TiHf2NbO8 in P2, No. 3 by PBEsol -> formation energy -3.2 eV/atom
SiC in P3m1, No. 156 by PBE (remark: without LO-TO splitting) -> maximum zone-center phonon frequency (no LO-TO splitting) 908 cm-1; vs lab value: SiC (3-layer polytype, F-43m): highest zone-centre phonon 795 cm⁻¹ (Raman)
NaY2Zn8In in Pmm2, No. 25 by PBE -> volume per atom 19 A^3/atom
Sb2SiO5 in Imm2, No. 44 by PBE+D3(BJ) -> calculated density 4.810 g/cm3, average nearest-neighbor distance 1.864 Å, lattice parameter along the a axis 3.387 Å, b 4.848 Å, unit cell dimension c 14.78 Å, mean Si-site bond distance (CN = 3) 1.572 Å
ScTaO4 in P-4m2 by r2SCAN+D3(BJ) (remark: doubtful) -> me* 0.72 m_0
YTaP2Cl2 in P-6m2, No. 187 by rev-vdW-DF2 (remark: doubtful) -> electronic DOS in a window of about ±0.2 eV centered on the Fermi energy 0.696 states/eV per atom
rock-salt InSb, +0.5% [111] uniaxial strain by r²SCAN (remark: doubtful: the k-mesh, or the interpolation on it, may be too coarse) -> electronic DOS in a window of about ±0.2 eV centered on the Fermi energy 0.608 states/eV per atom, average vF 9.779 10⁵ m/s
wurtzite CdS in P6_3mc, No. 186 by PBEsol -> theoretical band gap 1.1 eV; vs lab value: band gap 2.4 eV (bulk)
CdTaSbO6 in F-43m, No. 216 by HSE03 -> theoretical band gap 1.6 eV
thortveitite-type In2Si2O7 by GW (G0W0 from PBE) -> theoretical smallest valence-to-conduction band gap at the same k-point 4.979 eV
Mn3Al in Fm-3m by PBE (remark: not the ground state) -> calculated density 6.882 g/cm3, average nearest-neighbor distance 2.468 Å, lattice parameter along the a axis 5.699 Å, mean Mn-site bond distance (CN = 8) 2.468 Å; vs lab value: Mn3Al (Fm-3m): a = 5.79 Å (film, 50 nm, X-ray diffraction)
Ca3FeGe2O8 in C2/c, No. 15 by PBE+U -> theoretical gap between occupied and unoccupied bands at the sampled k-points (may overestimate the band gap, reported as 0 below 0.1 eV) 2.43 eV
PtPdS4, 2D slab, biaxially strained in plane by +3% by r²SCAN -> ionization potential 6.5 eV
InGaAl2N4 in I-4, No. 82, +2.4% [100] uniaxial strain by LDA -> low-frequency dielectric constant 10
Nd2ZnVO6 in P4/mmm, No. 123 by PBEsol -> magnetic moment per atom 0.7 μB/atom
NbMoSe4, 2D slab, biaxially strained in plane by +2.25% by r²SCAN -> theoretical band gap 0.0 eV
HfPtSi in F-43m, No. 216, +2% [001] uniaxial strain by rev-vdW-DF2 -> theoretical smallest valence-to-conduction band gap at the same k-point 2.047 eV
Y3AlO6 in R3, No. 146, -2.4% [11-20] uniaxial strain by PBEsol -> me* 0.54 m_0
Cu2SnO4 in Pbam, No. 55 by PBEsol -> theoretical band gap 0.0 eV
InGaAl2O6 in R3, -1.5% uniaxial strain along [11-20] by PBE -> lattice parameter along the a axis 5.073 Å, unit cell dimension c 13.53 Å, calculated density 5.584 g/cm3, average nearest-neighbor distance 1.917 Å, smallest first-neighbour distance of gallium 1.959 Å, longest Ga bond length in the first coordination shell 2.108 Å
Pb2HfTiO6 in P4mm by PBE -> mh* (harmonic average over directions) 0.520 m_0
ZnSnO2 in P4mm, No. 99 by LDA -> formation energy -1.4 eV/atom
Ge5Si3C2 in R3m, No. 160, -1.5% isotropic strain within the (0001) plane by GFN1-xTB (tight binding) -> electronic DOS in a window of about ±0.2 eV centered on the Fermi energy 0.171 states/eV per atom
Mg2GeTiO6 in Cc, No. 9 by r²SCAN (remark: doubtful) -> me* 4.94 m_0
WTi3Si4 in Pmm2, No. 25, -0.5% [001] uniaxial strain by PBEsol (remark: doubtful: the average over energy may be far from the value at the Fermi level itself, and can even change the other way) -> electronic DOS in a window of about ±0.2 eV centered on the Fermi energy 0.493 states/eV per atom
CdSn5O6 in Pmm2, -1.5% biaxial strain in the (001) plane by PBE+D3(BJ) -> lattice parameter along the a axis 3.790 Å, b 11.26 Å, unit cell dimension c 4.702 Å, calculated density 6.636 g/cm3, average nearest-neighbor distance 2.178 Å, smallest first-neighbour distance of oxygen 2.142 Å
Ag2Li2OI2 in I4/mmm, on the lattice of Na2Li2OI2 by PBEsol -> average nearest-neighbor distance 2.305 Å, mean Ag-site bond distance (CN = 2) 2.333 Å
rock-salt LaS in Fm-3m by PBE -> lattice parameter along the a axis 5.878 Å, calculated density 5.591 g/cm3, average nearest-neighbor distance 2.939 Å; vs lab value: a = 5.854 Å (cubic), density 5.75 g/cm³ (293 K)
BiPb2TaO6 in Fm-3m by PBEsol -> formation energy -1.7 eV/atom
Ba3HfTi2O9 in Cm, No. 8 by PBE -> mh* (harmonic average over directions) 1.175 m_0
Si3As3N in P63/m, +1.5% biaxial strain in the (0001) plane by mBJ -> theoretical smallest valence-to-conduction band gap at the same k-point 1.341 eV
LuNi2B2C in I4/mmm, No. 139 by WC -> electronic DOS in a window of about ±0.2 eV centered on the Fermi energy 0.487 states/eV per atom